Simulation summary

1. orthorhombic RhIrMo2 (No. 25): DFT-PBEsol unit-cell edge length a 2.735 Å, unit cell dimension b 4.397 Å, c lattice constant 4.786 Å, density 14.05 g cm⁻³, mean nearest-neighbour distance 2.693 Å
2. monoclinic Fe2LaSi (No. 12): DFT-r2SCAN unit-cell edge length a 7.103 Å, unit cell dimension b 4.101 Å, c lattice constant 5.680 Å, density 6.153 g cm⁻³, mean nearest-neighbour distance 2.508 Å, average distance from Si to its 6 nearest neighbors 2.386 Å
3. orthorhombic NiSi2P3 (No. 44): DFT-r2SCAN unit-cell edge length a 3.508 Å, unit cell dimension b 11.08 Å, c lattice constant 5.290 Å, density 3.355 g cm⁻³, mean nearest-neighbour distance 2.208 Å, shortest P–neighbor distance in the first coordination shell 2.171 Å [experiment: a = 3.505, b = 11.071, c = 5.307 Å (X-ray diffraction, on the paper's own axes)]
4. Hf2ZrS4Te2 (P3m1): rVV10 unit-cell edge length a 3.775 Å, c lattice constant 18.63 Å, density 6.006 g cm⁻³, mean nearest-neighbour distance 2.653 Å